## La3Ga2AlCr2O12 in I41/acd
r²SCAN results
volume: 12.5 Å^3/atom

## tetragonal Li2O in #141
r²SCAN results
volume: 10.7 Å^3/atom
experiment: Li2O (Fm-3m): volume = 8.26 Å³/atom (diffraction)

## orthorhombic NdZn4 in #63
r²SCAN results
volume: 18.5 Å^3/atom

## LiAgCdSnSe4 in I-4
r²SCAN results
volume: 27.4 Å^3/atom

## CsAsO3 in P21/c
r²SCAN results
volume: 20.5 Å^3/atom

## tetragonal MgIn2Te4 in #82
r2SCAN+rVV10 results
volume: 35.2 Å^3/atom

## tetragonal CuAlSi2P4 in #82
r²SCAN results
volume: 18.5 Å^3/atom

## KNbSi2O7 in P4bm
r²SCAN results
volume: 14.2 Å^3/atom
experiment: volume = 14.13 Å³/atom (diffraction)

## tetragonal Al4GeAs2Se in #82
r²SCAN results
volume: 23.3 Å^3/atom

## hexagonal TaSb in #187
r²SCAN results
volume: 21.0 Å^3/atom

## cubic PdGaAs in #216
r²SCAN results
volume: 18.0 Å^3/atom

## monoclinic K2Na2InAl3Bi4Sb12 in #6
r2SCAN+rVV10 results
volume: 32.7 Å^3/atom

## triclinic As2O2Se in #1
r2SCAN+rVV10 results
volume: 20.1 Å^3/atom

## rhombohedral SnAs2Te4 in #166
r2SCAN+rVV10 results
volume: 29.1 Å^3/atom

## rhombohedral Y2Fe3Al in #166
r²SCAN results
volume: 17.5 Å^3/atom

## tetragonal TaNb2B2 in #127
r²SCAN results
volume: 12.7 Å^3/atom

## hexagonal ErHSe in #187
r²SCAN results
volume: 16.0 Å^3/atom

## Mg2NbN3 in Cmcm, no spin
r²SCAN results
volume: 12.2 Å^3/atom

## orthorhombic Be2GeSiN4 in #31
r²SCAN results
volume: 8.7 Å^3/atom

## Hg4TeSeS2 in I-42m
r2SCAN+rVV10 results
volume: 28.6 Å^3/atom

## monoclinic Y2Ge2O7 in #12
HSE results
volume: 14.1 Å^3/atom
experiment: Y2Ge2O7 (P41212): volume = 13.02 Å³/atom (diffraction)

## cubic Sc3AlB in #221
r²SCAN results
volume: 20.1 Å^3/atom

## rhombohedral LiBC in #160
vdW-DF3-opt2 results
volume: 7.9 Å^3/atom

## orthorhombic Mg2WO5 in #63
HSEsol results
volume: 11.8 Å^3/atom

## rhombohedral HgMo2Te4 in #166
HSE06+D3 results
volume: 23.9 Å^3/atom

## Hg2SiSe4 in P-42m
r²SCAN results
volume: 27.6 Å^3/atom

## hexagonal MoAs2Te2 in #194
r2SCAN+rVV10 results
volume: 26.2 Å^3/atom

## TaSi2N4 in R3m
r²SCAN results
volume: 11.1 Å^3/atom

## triclinic Ag6Cd3Sb4Se9S3 in #1
r²SCAN results
volume: 27.4 Å^3/atom

## monoclinic Zn3Ga3N5 in #10
HSE results
volume: 11.6 Å^3/atom

## hexagonal Sc7Al in #187
r²SCAN results
volume: 23.5 Å^3/atom

## rhombohedral Sc2SnSe4 in #166
r2SCAN+rVV10 results
volume: 25.1 Å^3/atom